Calculated properties

PdPtSe4 in C2/m, #12 by r2SCAN+D3(BJ)-ATM => computed bandgap 0.00 eV
Al2As3In2Sb in Pmm2, #25 by Hartree-Fock => computed bandgap 6.35 eV
cuprite cuprous oxide, +2% biaxial strain in the (110) plane by HSE06 => computed bandgap 1.96 eV; vs observed: unstrained Cu2O (Pn-3m): band gap 2.16 eV
Cr4N in Cmmm, #65 by AM05 => computed bandgap 0.00 eV
ClLaSe in F-43m, #216 by GW (G0W0 from PBE) => computed bandgap 4.26 eV
InPt3 in Cmmm, #65 by HSE06 => computed bandgap 0.00 eV; vs observed: InPt3 (Cu3Au type, Pm-3m): band gap 0 eV (a metal, no gap)
ordered In0.5Al0.5Te in Cm, #8 by HSE06 => computed bandgap 0.79 eV
ε-indium monoselenide, +2.4% uniaxial strain along [0001] by r2SCAN+D3(BJ) => computed bandgap 1.00 eV; vs observed: unstrained InSe (P-6m2): band gap 1.31 eV (4 K, near-band-edge photoluminescence peak)